Computed values

Compound	Space group	System	Functional	Remark	Result	experiment
Na3As	Fm-3m	-	PBE+D3	-	cell volume per atom 21.8 Å³/atom	Na3As (P63/mmc): volume = 25.17 Å³/atom (diffraction)
CuBr2 (copper bromide)	P-3m1, trigonal	-	LDA	-	mean density of states in a window of roughly ±0.2 eV centred on E_F 1.908 states/eV per atom; mean magnitude of the group velocity on the Fermi surface 1.522 10⁵ m/s; largest single-site spin moment (m_max) 0.000 μ_B	CuBr2 (C2/m): ordered moment = 0.39 μB (for Cu, 1.8 K, neutron powder diffraction)
In2TeSe	-	2D slab, +2% biaxial strain in its plane	PBE+D3(BJ)	doubtful	ionisation energy 5.07 eV	-
Cd4HgZnS6	Cm	at 4 GPa	HSE06@PBE	-	calculated E_g 1.83 eV	-
MnFe2Ni intermetallic	P4/mmm, tetragonal	+2% uniaxial strain along [001]	revPBE	doubtful	calculated E_g 0.00 eV	-
TiN (titanium nitride)	-	+2% biaxial strain in the (110) plane	GGA-PBE	-	mean density of states in a window of roughly ±0.2 eV centred on E_F 0.445 states/eV per atom; mean magnitude of the group velocity on the Fermi surface 6.704 10⁵ m/s; elastic strain energy 13.00 meV/atom; mean in-plane stress σ_∥ (positive = tensile) 10.66 GPa	-
CuSnO2 (copper tin oxide)	Imma, orthorhombic	+2% biaxial strain in the (100) plane	GGA-PBEsol	-	longest O–neighbour distance in the first coordination sphere 1.938 Å; lattice strain Δd/d_0 of the (100) planes -0.654 %	-
HfGeO4	P-4m2, tetragonal	-	GGA-PBE	-	crystallographic density D_x 7.987 g cm⁻³; mean NN distance 1.958 Å; lattice parameter along the a axis 3.460 Å; lattice constant c 5.473 Å; mean Ge-site bond distance (CN = 4) 1.931 Å	-
1T-TiTe2	P-3m1	on the lattice of ZrTe2	PBE+D3(BJ)	-	mean density of states in a window of roughly ±0.2 eV centred on E_F 0.486 states/eV per atom; mean magnitude of the group velocity on the Fermi surface 3.594 10⁵ m/s; direction-averaged ω_p 2.657 eV; ω_p (basal plane) 2.874 eV; Drude plasma energy ħω_p along the c axis 2.159 eV; orientationally averaged ρλ figure of merit 29.70 10⁻¹⁶ Ω m²	-
In4AlGaAs6	C222	-	LAK	-	calculated E_g (direct) 0.720 eV	-
HfZr2GeO8	Amm2, orthorhombic	-	HSE06	-	calculated E_g 3.95 eV	-
NbWO4	Cmmm	+1.6% biaxial strain in the (001) plane, other dimensions held	GGA-PBE	doubtful	elastic strain energy 10.89 meV/atom	-
Pd6Ge2Si	P-6, hexagonal	-2.4% biaxial strain in the (0001) plane	GGA-PBEsol	-	cell volume per atom 14.4 Å³/atom	-
PdAl2Sn2 intermetallic	P-3m1, trigonal	-	LDA	-	cell volume per atom 20.5 Å³/atom	-
Ta2O5 (tantalum oxide)	Pbam, orthorhombic	-1% biaxial strain in the (001) plane	SevenNet-l3i5 (machine-learned potential)	-	elastic strain energy 0.060 meV/atom; mean in-plane stress σ_∥ (positive = tensile) -0.058 GPa	-
GaAl2N3 (gallium aluminum nitride)	P3m1, trigonal	-3% biaxial strain in the (0001) plane	PET-MAD-S 1.6+D3(BJ) (machine-learned potential)	-	elastic strain energy 28.69 meV/atom; mean in-plane stress σ_∥ (positive = tensile) -15.21 GPa	-
LuAu2In intermetallic	Fm-3m, cubic	-	vdW-DF-C09	-	cell volume per atom 19.9 Å³/atom	volume = 19.84 Å³/atom (diffraction)
Mo2SSe3	P3m1, trigonal	+1% biaxial strain in the (0001) plane	PBE+D3(BJ)	doubtful	electron effective mass 0.60 m_0	-
Ca2MgZnN2I2	Cmm2	on the lattice of Ca2MgCdN2I2	PBEsol+D3	doubtful	m_h* (harmonic average over directions) 1.799 m_0	-
NbRhCoAg intermetallic	Pmmm, orthorhombic	+3% biaxial strain in the (001) plane	revTPSS	-	mean density of states in a window of roughly ±0.2 eV centred on E_F 0.296 states/eV per atom; mean magnitude of the group velocity on the Fermi surface 3.581 10⁵ m/s	-
WMoS3Se	P3m1	-	GGA-PBEsol	-	m_h* (harmonic average over directions) 0.769 m_0	-
Cd4SSe2Te	P3m1, trigonal	+1% biaxial strain in the (0001) plane	PET-OMAD-S (machine-learned potential)	-	elastic strain energy 1.527 meV/atom; mean in-plane stress σ_∥ (positive = tensile) 0.808 GPa	-
GaSBr	Pmmn	-2.4% uniaxial strain along [010]	PBE+D3(BJ)	-	lattice parameter along the a axis 3.555 Å; lattice constant b 4.931 Å; lattice constant c 7.820 Å; crystallographic density D_x 4.401 g cm⁻³; mean NN distance 2.469 Å; smallest first-neighbour distance of sulfur 2.425 Å	-
HfTi3NbN5 (hafnium titanium niobium nitride)	R3m, rhombohedral	-	GGA-PBE	-	mean density of states in a window of roughly ±0.2 eV centred on E_F 0.409 states/eV per atom	-
MoSSe	P6_3mc, hexagonal	-	GFN1-xTB (tight binding)	doubtful: it relaxed to a cell whose proportions differ from the given one's by over 8%	cell volume per atom 18.9 Å³/atom	-
HfSn3O8 (hafnium tin oxide)	P-4m2, tetragonal	-	revPBE	-	cell volume per atom 12.2 Å³/atom	-
GaN (gallium nitride)	-	+2.4% biaxial strain in the (11-20) plane, other dimensions held	GGA-PBE	-	lowest zone-center optical phonon frequency (negative if imaginary) 137.6 cm^-1	-
Zn2SO4	P2/c, monoclinic	+1.5% biaxial strain in the (001) plane	MACE-MPA-0+D3(BJ) (machine-learned potential)	-	elastic strain energy 0.614 meV/atom; mean in-plane stress σ_∥ (positive = tensile) 0.433 GPa	-
SiO2	P6_222, hexagonal	+2% biaxial strain in the (11-20) plane	LDA	-	cell volume per atom 13.8 Å³/atom	unstrained SiO2 (P6222): volume = 13.23 Å³/atom (diffraction)
Cs2SiTe4	P-1, triclinic	-	GGA-PBEsol	doubtful	m_h* (harmonic average over directions) 0.559 m_0	-
InGaAl2O6 (indium gallium aluminum oxide)	Cm, monoclinic	-	GGA-PBEsol	-	cell volume per atom 10.8 Å³/atom	-
Nb4CN3	Cmmm, orthorhombic	on the lattice of Hf4CN3	GGA-PBEsol	-	mean density of states in a window of roughly ±0.2 eV centred on E_F 0.450 states/eV per atom	-